First-principles data

Eu$_2$TiWO$_6$ (space group Fm$\bar{3}$m) by r2SCAN => shear modulus μ 92 GPa, E-modulus 240 GPa
La$_2$Ta$_{17}$ (space group I4/mmm) by r2SCAN => maximum local moment m$_{max}$ 0.09 μB, volume magnetization μ$_{0M}$ 0.02 T, modulus of the electron spin polarization P(E$_F$) 1 %, energy change from FM to the most stable non-FM ordering 0.0 meV per magnetic atom
Ca$_3$InGeI$_5$ (space group P3m1) by HSE06 => calculated minimum direct energy gap 1.40 eV
Ga$_2$ZrI$_6$ (space group P$\bar{3}$1m) by rev-vdW-DF2 (remark: the crystal is unstable) => energy required to liberate iodine as a solid 0.63 eV per I atom
Fe$_2$Be (space group I4/mcm) by PBE => mean atomic volume 10.0 Å^3/atom
VFe$_2$As (space group I4/mmm) by PBE => maximum local moment m$_{max}$ 1.19 μB, volume magnetization μ$_{0M}$ 0.00 T, modulus of the electron spin polarization P(E$_F$) 0.0 %, energy change from FM to the most stable non-FM ordering -13.8 meV per magnetic atom
Tl$_2$MgF$_4$ (space group I4/mmm) by PBE => mass per unit volume 6.93 g/cm³, decomposition energy (negative if stable) -13 meV/atom, energy of cohesion 3.96 eV atom⁻¹
CrSnO$_4$ (space group I4$_1$md) by r²SCAN+U => net spin moment 0.33 μB/atom
Mn$_2$PdGe (space group P4/mmm) by r2SCAN => formation energy -0.30 eV atom⁻¹
SiB$_5$C (space group C2/m) by PBE => mass per unit volume 2.69 g/cm³, energy of cohesion 6.17 eV atom⁻¹
Mn$_3$Cr$_2$S$_6$ (space group P$\bar{3}$m1) by r²SCAN+rVV10 => formation energy -1.02 eV atom⁻¹
Bi4Th3O8S4 (space group I4/mmm) by r²SCAN+rVV10 => smallest principal value of the conduction-band effective mass tensor 0.16 mₑ, conduction-band density of states effective mass 1.10 mₑ, energy separation to the next conduction band at the CBM 0.13 eV, minimum interband spacing to the next-higher band over near-edge electron states 0.00 eV, hole effective mass in the lightest direction 0.13 mₑ, hole density-of-states effective mass 1.01 mₑ
Fe$_2$OF$_4$ (space group P2/m) by r²SCAN+U => mass per unit volume 3.61 g/cm³, decomposition energy (negative if stable) 26 meV/atom
HfTe$_2$ (space group P6$_3$mc) by r²SCAN+rVV10 => mean atomic volume 31.4 Å^3/atom
PbSnSe$_2$ (space group Pmn2$_1$) by r²SCANh => calculated band gap 1.55 eV
K2Sr8O9 (space group R-3m) by r²SCAN+rVV10 => formation energy -2.72 eV atom⁻¹
MoOF2 (space group P2/m) by r²SCAN+U => net spin moment 0.00 μB/atom
Li5Ir2Ga2 (space group P-3m1) by r2SCAN => formation energy -0.39 eV atom⁻¹
Cu$_2$MgBr$_4$ (space group P$\bar{4}$2m) by r²SCAN+rVV10 => bulk modulus B$_0$ 29 GPa
TlHg$_2$SbTe$_4$ (space group P$\bar{3}$m1) by r²SCAN+rVV10 => mean atomic volume 34.4 Å^3/atom
LiCrVO$_4$ (space group Imma) by r²SCAN+U => formation energy -2.44 eV atom⁻¹
BaAu$_2$Ge$_2$ (space group P4/nmm) by r2SCAN => net spin moment 0.00 μB/atom
Ba$_3$CeNiO$_6$ (space group R$\bar{3}$c), compare: mixture by LDA => DFT-LDA bandgap E$_g$ 0.92 eV
Sr$_3$Lu$_2$O$_2$F$_8$ (space group I4/mmm) by HSE06 => calculated minimum direct energy gap 6.16 eV
hexagonal LaBr$_3$ (space group P6$_3$/m) by r2SCAN => net spin moment 0.00 μB/atom
NaH$_2$SO$_4$(HSO$_4$) (space group P1) by DD-r²SCANH => calculated band gap 11.12 eV
Nb3S7 (space group P-3) by r2SCAN (remark: the magnetic order is undecided) => net spin moment 0.00 μB/atom
CsMnCl$_3$ (space group P6$_3$/mmc) by HSE06 => lowering of the HSE06 energy gap when all spins are set parallel 1.18 eV, HSE06 band gap in the ferromagnetic state 4.26 eV
LiMnF$_3$ (space group R3c) by PBE => calculated minimum direct energy gap 2.96 eV
CaPt (space group Pm$\bar{3}$m) by PBE => net spin moment 0.00 μB/atom
12R-Rb$_2$LiFeF$_6$ by r²SCAN+U => mean atomic volume 14.2 Å^3/atom [lab value: volume 14.37 Å³/atom (diffraction)]
Hf9B2C8 (space group R-3m) by r2SCAN => mean atomic volume 12.1 Å^3/atom